KInCr2O8 (R-3) | r2SCAN | electron DOS effective mass 8.1 mₑ | effective density of states in the conduction band at 300 K 5.7e+20 per cm³ | gap to the next-higher conduction band 0.19 eV | hole effective mass mh* 7.4 mₑ | density of states effective mass of holes 16 mₑ | effective DOS Nv (T = 300 K) 1.6e+21 per cm³
ZnMnSnS4 (Imma) | r2SCAN | Mn quadrupolar coupling constant CQ (absolute value) 10.0 MHz | Mn NQR frequency ν_NQR (highest line) 2.83 MHz | EFG Vzz (Sn) -6.70 ×10²¹ V/m² | Sn quadrupolar asymmetry parameter ηQ 0.21
Sc3Ir2Ga4 (C2/m) | r2SCAN | bare intraband plasma frequency ħω_p 3.78 eV | lowest of the three principal unscreened plasma energies 3.40 eV | energy of the lowest plasmon mode 16.68 eV | absorptance averaged over the solar spectrum in the opaque limit 47 % | visible light transmittance of a 10 nm film 26 % | spectral width of the hyperbolic regime 0.00 eV
La3Mo2N6 (I4/mmm) | r2SCAN | average QTAIM charge of La 1.86 e | average QTAIM charge of Mo 1.88 e | average QTAIM charge of N -1.56 e
Rb2CrU2Se6 (C2/m) | r²SCAN+rVV10 | Cr quadrupolar coupling constant CQ (absolute value) 2.73 MHz | Cr NQR frequency ν_NQR (highest line) 1.36 MHz
TbCuS2 (P21/c) | r2SCAN | VB1–VB2 splitting 0.00 eV
Ca2In2O5 (Ima2) | r2SCAN | electron mass parallel to the a-axis 0.35 mₑ | electron effective mass me* along the c direction 0.35 mₑ | conduction-band effective mass along b 0.40 mₑ
HfFe6Ge6 (P6/mmm) | r2SCAN | average volume per atom 13.8 Å3/atom; vs observed: volume 13.48 Å³/atom (diffraction)
Sr3Pd7Ga2 (R-3m) | r2SCAN | ε1 at 633 nm -2.4 | imaginary dielectric function ε2(633 nm) 19
LaCuAl (C2/m) | r2SCAN | 5d-projected electron count per La site in the occupied bands 2.3 | lanthanum 5d band centre (filled states only, Fermi level at zero) -2.07 eV | 4f-projected electron count per La site in the occupied bands 0.2 | lanthanum 4f band centre (filled states only, Fermi level at zero) -1.52 eV | 3d-projected electron count per Cu site in the occupied bands 9.7 | copper 3d band centre (filled states only, Fermi level at zero) -3.58 eV
Sc8As3Se4S (R-3m) | r2SCAN | Sc–S nearest-neighbor distance 2.64 Å | Sc–As nearest-neighbor distance 2.67 Å | Sc–Se nearest-neighbor distance 2.78 Å
LaPt (Cmcm) | r2SCAN | average QTAIM charge of La 1.51 e | average QTAIM charge of Pt -1.51 e